Q: What does HSE06 hybrid DFT give for CdP2 (space group Pna21) (remark: without LO-TO splitting)?
A: The top optical phonon is 477 cm-1.
When CdP2 (P43212) is measured, the highest zone-centre phonon is 465.7 cm⁻¹ (single crystal, infrared reflectance).

Q: What does DFT (PBEsol) give for epsilon-TiO (-2.4% biaxial strain in the (10-10) plane, other dimensions held) (remark: without LO-TO splitting)?
A: The top optical phonon is 630 cm-1.

Task: estimate the r2SCAN+D3(BJ) result for CrO2 (space group R3m, no. 160) (remark: without LO-TO splitting).
Answer: top optical phonon 825 cm-1
In the lab, CrO2 (P42/mnm) shows a highest zone-centre phonon of 682 cm⁻¹ (polarized Raman spectroscopy).

Q: What does PET-OMat-S (machine-learned potential) give for ordered InP0.2Sb0.8 (space group R3m, no. 160) (remark: without LO-TO splitting)?
A: The top optical phonon is 281 cm-1.

Task: estimate the HSE06 hybrid DFT result for ordered Si0.5Ge0.5 (space group P6_3mc, no. 186) (+1% biaxial strain in the (10-10) plane) (remark: without LO-TO splitting).
Answer: top optical phonon 417 cm-1
In experiments on Si0.5Ge0.5 (diamond-type random alloy, Fd-3m), the highest zone-centre phonon is 490 cm⁻¹ (film, 300 K, Raman scattering).

Task: estimate the r2SCAN meta-GGA result for ordered ZrMoAl0.75Ga0.25 (space group Amm2, no. 38) (+2.4% biaxial strain in the (001) plane) (remark: without LO-TO splitting).
Answer: top optical phonon 346 cm-1

Q: What does DFT (PBEsol) give for NaLuBi2O6 (space group R3, no. 146) (remark: without LO-TO splitting)?
A: The top optical phonon is 527 cm-1.

Q: What does WC give for metacinnabar (HgS) (+2% biaxial strain in the (001) plane) (remark: doubtful: the pseudopotential, basis or grid may have caused an error; without LO-TO splitting)?
A: The top optical phonon is 212 cm-1.
In experiments on HgS (F-43m), the highest zone-centre phonon is 177 cm⁻¹ (film, optical spectra).

Task: estimate the DFT (PBEsol) result for SrCa5O6 (space group C2/m, no. 12) (-1% biaxial strain in the (001) plane) (remark: without LO-TO splitting).
Answer: top optical phonon 477 cm-1

Q: What does HSE03 give for TaB (space group Cmcm, no. 63) (+1.5% shear strain between [100] and [010]) (remark: without LO-TO splitting)?
A: The top optical phonon is 604 cm-1.

Q: What does MACE-MPA-0 (machine-learned potential) give for Ba2CuAgC (space group P4/mmm, no. 123) (remark: without LO-TO splitting)?
A: The top optical phonon is 514 cm-1.

Q: What does DFT (PBEsol) give for ordered Na0.25Li0.75Cl0.5I0.5 (space group C2, no. 5) (remark: without LO-TO splitting)?
A: The top optical phonon is 372 cm-1.